DFT results

Cu2ThK2S4 (C2/m), P = 6 GPa / N12 / volume: 20.1 Å³/atom
AuMgCsTe2 (Cmme) / r2SCAN meta-GGA / volume: 36.4 Å³/atom
ordered Ti2BiSb2.5As0.5 (Amm2) / DFT (PBEsol) / energy of formation: -0.40 eV/atom
lithium thioindate (P-4m2) / r2SCAN meta-GGA / hole mass (harmonic mean over directions): 0.644 m_e
PdYP (P63/mmc) / DFT (PBEsol) / lowest optical phonon at the zone centre (negative if imaginary): 53.49 cm⁻¹
AlZn2Sc3Mg3 (P-62m) / HSE06 hybrid DFT / theoretical band gap: 0.00 eV
ordered BeTe0.5Se0.5 (Cmmm) / r²SCAN+D3(BJ) / volume: 20.4 Å³/atom
ordered Hg0.5Zn0.5Te (I-42d), P = 4.5 GPa / DFT (PBEsol) / lowest optical phonon at the zone centre (negative if imaginary): 15.44 cm⁻¹
AuAg3Ca4As4 (Imm2) / DFT (PBEsol) / volume: 21.7 Å³/atom
CuSc2Mg2 (I4/mmm), uniaxial [100] strain of -0.5% / HSE06 hybrid DFT / density of states within about 0.2 eV of the Fermi level: 0.413 states/eV per atom
RhRuBa2Ge2 (P-4m2) / r²SCAN-L / theoretical band gap: 0.00 eV
La2PdZnAs2O2 (P-4m2), +0.8% uniaxial strain along [100] / DFT (PBEsol) / density of states within about 0.2 eV of the Fermi level: 0.441 states/eV per atom / energy relative to the unstrained cell: 0.285 meV/atom / uniaxial stress, positive in tension: 0.793 GPa
Ga2BaAs2O7 (R32) / r2SCAN meta-GGA (remark: doubtful) / hole mass (harmonic mean over directions): 1.852 m_e
NiCu2Co (C2/m) / DFT (PBEsol) / net moment: 0.46 μB/atom
In2AuAg (P4/mmm), P = 10 GPa / r²SCAN+SOC (remark: doubtful) / mean Fermi velocity: 10.29 10⁵ m/s
Cu2Mg2La (I4/mmm) / optB88-vdW / density of states within about 0.2 eV of the Fermi level: 0.660 states/eV per atom
ordered LaAs0.5Sb0.5 (R-3m) / GAM / density of states within about 0.4 eV of the Fermi level: 0.296 states/eV per atom
selenium (C2/m) / rVV10 / density of states within about 0.2 eV of the Fermi level: 0.587 states/eV per atom / mean Fermi velocity: 6.172 10⁵ m/s
MoW4Ta2 (R-3m) / DFT (PBEsol) / lowest optical phonon at the zone centre (negative if imaginary): 133.4 cm⁻¹
KH2N (P21/m) / optB88-vdW / volume: 13.1 Å³/atom; vs experimental value: volume 13.86 Å³/atom (diffraction)
Ba3P2O2Se6 (P-3m1) / DFT (PBEsol) (remark: without LO-TO splitting) / top optical phonon: 1051 cm-1
AuRh2Mg3 (Cmmm) / PET-OMat-S (machine-learned potential) / shear modulus (Hill average): 55.97 GPa / Young's modulus (Hill average): 142.5 GPa / Poisson's ratio (Hill average): 0.273 / longitudinal speed of sound in a polycrystal: 4.656 km/s / transverse speed of sound in a polycrystal: 2.600 km/s / elastic Debye temperature: 342.7 K
antiperovskite AlGd3C, -1.2% biaxial strain parallel to (001) / HSEsol / density of states within about 0.2 eV of the Fermi level: 0.329 states/eV per atom / spin polarisation near the Fermi level: -23.08 % / largest spin moment on one atom: 7.027 μB / energy relative to the unstrained cell: 4.219 meV/atom / mean in-plane stress, positive in tension: -2.412 GPa
Mn2CaP2 (P-3m1), uniaxial [0001] strain of +1.5% / DFT-LDA / net moment: 0.82 μB/atom